Calculated properties

According to r2SCAN meta-GGA, BaIr₂O₆ (space group P3̄1m) has a V/N of 15 A^3/atom.

According to r2SCAN+rVV10, LaAcF₆ (space group Pmma) has a formation enthalpy of -4.6 eV atom⁻¹.

According to HSE06 hybrid DFT, VI₂ (space group Fd3̄m) has a calculated lowest direct bandgap of 3.66 eV.

At the a study of an altermagnet's splitting in HSE06 (with r2SCAN+U's k-mesh correction) level, BaNiO₂ (space group I2₁2₁2₁) shows a HSE06 mean altermagnetic band splitting of 0.042 eV.

According to r2SCAN meta-GGA, LaPt₃ (space group Pm3̄m) has a formation enthalpy of -0.9 eV atom⁻¹.

According to r2SCAN meta-GGA, Li3Bi-type Na₃N has a V/N of 14 A^3/atom. Experiment gives Na3N (Pm-3m) a volume of 26.37 Å³/atom (293 K, diffraction).

According to r2SCAN+U, NaCdMoF6 (space group P-31c) (remark: the magnetic order is undecided) has a magnetic moment of 0.0 μ_B/atom.

According to rev-vdW-DF2, SiH₃F (space group Cmc2₁) has a V/N of 14 A^3/atom.

According to r2SCAN+rVV10, CsYMgTe2S (space group Cmcm) has a magnetic moment of 0.0 μ_B/atom.

At the r2SCAN meta-GGA level, Fe₄Ni₅Ge₃ (space group P4/mmm) shows a formation enthalpy of -0.2 eV atom⁻¹.

According to r2SCAN meta-GGA, Li₄Eu₂InSb (space group R3̄m) has a magnetic moment of 0.0 μ_B/atom.

According to r2SCAN+rVV10, HgPo (space group P3₁21) has a volumetric mass density of 10.35 g cm⁻³ and an E_coh of 1.64 eV atom⁻¹. In the lab, HgPo (halite type, Fm-3m) shows a density of 11.1 g/cm³.

At the r2SCAN meta-GGA level, Nb3Ni (space group Pm-3n) shows a bulk modulus K of 191 GPa.

At the r2SCAN meta-GGA level, CuNiPtS₃ (space group P4̄m2) shows a V/N of 17 A^3/atom.

At the r2SCAN meta-GGA level, Sc(CN₂)Br (space group Pmma) shows a calculated band gap Eg of 1.8 eV.

At the HSE06 hybrid DFT level, TlAgMg2F6 (space group Fm-3m) shows a calculated band gap Eg of 4.0 eV.

According to r2SCAN meta-GGA, Sc₂Hf₅O₁₃ (space group P1) has a formation energy ΔEcp relative to the most competing phases of 30 meV atom⁻¹.

At the r2SCAN+rVV10 level, groutite (MnO(OH)) shows a V/N of 9 A^3/atom. In experiments on it, the volume is 8.72 Å³/atom (diffraction).

At the r2SCAN+D4 level, SbIBr₂Cl₆ (space group C2) shows a magnetic moment of 0.0 μ_B/atom.

According to DFT (PBE), NbIrSi (space group F4̄3m) has a volumetric mass density of 9.90 g cm⁻³, a formation energy ΔEcp relative to the most competing phases of 136 meV atom⁻¹ and an E_coh of 7.02 eV atom⁻¹.

According to DFT (PBE), MgMn₃Fe₃SiP₃ (space group P6̄m2) has a largest local moment of 2.12 Bohr magnetons, a magnetisation μ0M of 0.76 T, a modulus of the electron spin polarization P(EF) of 8 % and a ferromagnetic stabilization energy relative to the lowest competing magnetic order of 11 meV per magnetic atom.

According to r2SCAN meta-GGA, CsAu₂F₇ (space group Cmce) has a volumetric mass density of 6.19 g cm⁻³, a formation energy ΔEcp relative to the most competing phases of 81 meV atom⁻¹ and an E_coh of 2.93 eV atom⁻¹.

According to the learned potential PET-MAD, at its own relaxed structure and not DFT's, ZrCuAl₂ (space group R3̄m) has a MLIP-relaxed volume of 15.85 A^3/atom, an E_f (MLIP energies, MLIP-relaxed geometries) of -0.520 eV atom⁻¹ and an energy relative to competing phases from a machine-learning potential at its own optimized geometries of -5 meV atom⁻¹.

According to r2SCAN meta-GGA, CuBC₄N₄ (space group P4̄3m) has a formation enthalpy of 0.2 eV atom⁻¹.